Calculated properties

Calculations on δ′-NbN in P63/mmc with PBE+rVV10L yield a V/N of 10.6 Å3/atom. Experiment gives it a volume of 10.55 Å³/atom (diffraction).